{"formula": "GaAl", "sg": "Pm-3m", "xc": "PBE+D3(BJ)", "volume [Å³ per atom]": 17.0}
{"formula": "yttrium orthotantalate", "sg": "P-4m2", "xc": "GGA-PBEsol", "computed band gap [eV]": 2.36, "experiment": "YTaO4 (P2/c): optical gap = 5.1 eV (at an unstated temperature, from absorption and luminescence, on a powder)"}
{"formula": "MnFe2", "sg": "Cmmm", "case": "(001) in-plane biaxial strain of +1%", "xc": "GGA-PBE", "density of states within about 0.2 eV of the Fermi level [states/eV per atom]": 1.135, "spin polarisation near the Fermi level [%]": 50.13, "largest spin moment on one atom [μB]": 2.288, "energy relative to the unstrained cell [meV/atom]": 2.731, "mean in-plane stress, positive in tension [GPa]": 3.851}
{"formula": "Sb4TeSe", "sg": "P-3m1", "case": "+0.75% uniaxial deformation along [0001]", "xc": "PET-OMat-S (machine-learned potential)", "energy relative to the unstrained cell [meV/atom]": 0.183, "uniaxial stress, positive in tension [GPa]": 0.248}
{"formula": "Ni2GeSi", "sg": "Pmn21", "case": "-1% biaxial strain in the (010) plane", "xc": "GGA-PBE", "density of states within about 0.2 eV of the Fermi level [states/eV per atom]": 0.309, "energy relative to the unstrained cell [meV/atom]": 1.959, "mean in-plane stress, positive in tension [GPa]": -2.035}
{"formula": "Pt2Cu3", "sg": "I4/mmm", "xc": "GGA-PBEsol", "remark": "doubtful: it includes the strain energy of another functional's geometry", "formation energy [eV per atom]": -0.05}
{"formula": "MoSi7C8", "sg": "R3m", "case": "+1% uniaxial deformation along [0001], cell otherwise fixed", "xc": "MACE-MPA-0 (machine-learned potential)", "energy relative to the unstrained cell [meV/atom]": 1.511, "uniaxial stress, positive in tension [GPa]": 4.455}
{"formula": "TiRhAl2", "sg": "I4/mmm", "xc": "SevenNet-0 (machine-learned potential)", "remark": "doubtful", "formation energy [eV per atom]": -0.68}
{"formula": "Zn3InAlO6", "sg": "R3m", "case": "+2% uniaxial strain along [0001]", "xc": "HSE06+D3(BJ)", "computed band gap [eV]": 2.99}
{"formula": "GaAl2Sb3", "sg": "I-4m2", "case": "+1% uniaxial deformation along [001], cell otherwise fixed", "xc": "GGA-PBEsol", "computed smallest direct gap [eV]": 0.659}
{"formula": "InGa3Se3S", "sg": "P3m1", "case": "+2% biaxial strain in the (0001) plane", "xc": "PBE+D3(BJ)", "mean electron effective mass [electron masses]": 0.09}
{"formula": "TlPb2", "sg": "P6/mmm", "xc": "r²SCAN", "volume [Å³ per atom]": 31.1}
{"formula": "V6FeNi", "sg": "Pm-3", "xc": "MS2", "volume [Å³ per atom]": 12.3}
{"formula": "SnSi4", "sg": "Cm", "case": "(010) in-plane biaxial strain of -1%", "xc": "GGA-PBE", "computed smallest direct gap [eV]": 0.523}
{"formula": "Ru2Ni", "sg": "P-3m1", "xc": "r²SCAN", "density [g/cm³]": 11.31, "mean distance to the nearest neighbour [Å]": 2.602, "lattice constant a [Å]": 2.644, "lattice constant c [Å]": 6.328, "mean distance from the Ru site to its 12 nearest neighbours [Å]": 2.624}
{"formula": "B20 cobalt monosilicide", "xc": "GGA-PBE", "volume [Å³ per atom]": 11.0}
{"formula": "Fe3In2", "sg": "R-3m", "xc": "GGA-PBEsol", "density of states within about 0.2 eV of the Fermi level [states/eV per atom]": 0.862, "spin polarisation near the Fermi level [%]": -48.16, "largest spin moment on one atom [μB]": 2.032}
{"formula": "LaCo2C2", "sg": "I4/mmm", "xc": "SevenNet-l3i5 (machine-learned potential)", "remark": "without LO-TO splitting", "highest zone-center phonon frequency [cm⁻¹]": 524}
{"formula": "Zr2N", "sg": "P4_2/mnm", "xc": "r²SCAN", "density of states within about 0.2 eV of the Fermi level [states/eV per atom]": 0.428}
{"formula": "MgTi4O8", "sg": "R-3m", "case": "(0001) in-plane biaxial strain of -1.6%", "xc": "r²SCAN", "strain normal to the (0001) plane [%]": 1.125}
{"formula": "In2GaAlN4", "sg": "Pm", "case": "-2% uniaxial deformation along [001]", "xc": "GGA-PBEsol", "longest distance from Ga to its first shell of neighbours [Å]": 2.023, "mean transverse strain [%]": 0.556}
{"formula": "ZnHgS2", "sg": "P-4m2", "case": "-0.75% uniaxial deformation along [100]", "xc": "GLLB-SC", "computed band gap [eV]": 1.44}
{"formula": "Pb2GaNbO6", "sg": "Amm2", "xc": "MACE-MPA-0 (machine-learned potential)", "volume [Å³ per atom]": 13.6}
{"formula": "DyNi3Ga2", "sg": "P-62m", "xc": "GGA-PBE", "lattice constant a [Å]": 8.766, "lattice constant c [Å]": 4.073}